Simulation summary

LaGaAl (space group P-6m2, No. 187) by PET-OMat-S (machine-learned potential) (remark: without LO-TO splitting) => maximum zone-center phonon frequency (no LO-TO splitting) 318 1/cm
Gd3NiAg2 (space group P4/mmm, No. 123) by r2SCAN (remark: without LO-TO splitting) => maximum zone-center phonon frequency (no LO-TO splitting) 127 1/cm
half-Heusler ZrRhSb by PET-OMAD-S (machine-learned potential) (remark: without LO-TO splitting) => maximum zone-center phonon frequency (no LO-TO splitting) 200 1/cm
hexagonal cadmium(II) telluride, +2% biaxial strain parallel to (11-20) by HSE06 (remark: without LO-TO splitting) => maximum zone-center phonon frequency (no LO-TO splitting) 133 1/cm [lab value: unstrained CdTe (F-43m): highest zone-centre phonon = 141 cm⁻¹ (Raman scattering)]
tantalum(V) oxide (space group Cmmm, No. 65), at 6 GPa by PBEsol (remark: without LO-TO splitting) => maximum zone-center phonon frequency (no LO-TO splitting) 898 1/cm
lead dichloride (space group P21/m, No. 11) by SevenNet-l3i5 (machine-learned potential) (remark: without LO-TO splitting) => maximum zone-center phonon frequency (no LO-TO splitting) 181 1/cm
C49 HfSi2 (space group Cmcm) by HSE12 (remark: without LO-TO splitting) => maximum zone-center phonon frequency (no LO-TO splitting) 457 1/cm
ZnIn2Se4 (space group P-42m), +1% biaxial strain in the (001) plane by HISS (remark: without LO-TO splitting) => maximum zone-center phonon frequency (no LO-TO splitting) 219 1/cm
WPtCd (space group P4/nmm), +1.5% biaxial strain in the (001) plane by r2SCAN (remark: without LO-TO splitting) => maximum zone-center phonon frequency (no LO-TO splitting) 207 1/cm
CuSc2O (space group R3m, No. 160) by SevenNet-0 (machine-learned potential) (remark: without LO-TO splitting) => maximum zone-center phonon frequency (no LO-TO splitting) 363 1/cm
Pb3GeSi6 (space group R3m, No. 160) by PBEsol (remark: without LO-TO splitting) => maximum zone-center phonon frequency (no LO-TO splitting) 444 1/cm
carbon dioxide (space group R-3m, No. 166) by rVV10 (remark: without LO-TO splitting) => maximum zone-center phonon frequency (no LO-TO splitting) 2248 1/cm [lab value: CO2 (alpha-CO2 (cubic), Pa-3): highest zone-centre phonon = 2344 cm⁻¹ (film, 65 K, infrared transmission spectroscopy)]
KRhS2 (space group P-3m1) by PET-OMat-S (machine-learned potential) (remark: without LO-TO splitting) => maximum zone-center phonon frequency (no LO-TO splitting) 317 1/cm
HgBe3Te4 (space group Amm2, No. 38) by LDA+SOC (remark: without LO-TO splitting) => maximum zone-center phonon frequency (no LO-TO splitting) 487 1/cm
TiNiCoAl (space group F-43m, No. 216) by PBEsol (remark: without LO-TO splitting) => maximum zone-center phonon frequency (no LO-TO splitting) 339 1/cm
Tl3In2Cl2Br3 (space group Cm, No. 8), +1.2% biaxial strain parallel to (001) by r2SCAN (remark: without LO-TO splitting) => maximum zone-center phonon frequency (no LO-TO splitting) 122 1/cm